Formula; Symmetry; System; Method; Remark; Result; experiment
Hg4TeSe3; P-43m; -; PET-OMAD-S (machine-learned potential); -; "shear modulus (Hill average) 13.78 GPa; Young's modulus (Hill average) 37.68 GPa; highest zone-centre vibration of the computed cell 161.6 cm⁻¹; energy of mixing from HgTe and HgSe in the F-43m structure 7.097 meV/atom; Poisson's ratio (Hill average) 0.367; longitudinal speed of sound in a polycrystal 2.864 km/s"; -
AlNO4; P21; (100) surface, 7.8 Å film; GGA-PBEsol; -; surface energy -0.66 J/m²; -
HfScW2VMo; Cm; -; optB88-vdW; -; formation energy -0.06 eV per atom; -
In3GaN4; R3m; -; GGA-PBEsol; -; volume 14.5 Å³ per atom; -
HfTiO4; P21212; -; LDA; doubtful: it includes the strain energy of another functional's geometry; formation energy -3.65 eV per atom; HfTiO4 (orthorhombic alpha-PbO2 type, disordered, Pbcn): formation enthalpy = -2034 kJ/mol, or -3.513 eV/atom (powder, 298 K, oxide-melt solution calorimetry with tabulated oxide enthalpies)
3R-WS2; R3m; nanosheet, 1 layer; LDA; doubtful: it includes the strain energy of another functional's geometry; formation energy -1.00 eV per atom; -
InGaBN3; P63/m; -; LDA; doubtful: it includes the strain energy of another functional's geometry; formation energy -0.37 eV per atom; -
GeSnSiN4; Pm; -; GGA-PBEsol; -; volume 13.0 Å³ per atom; -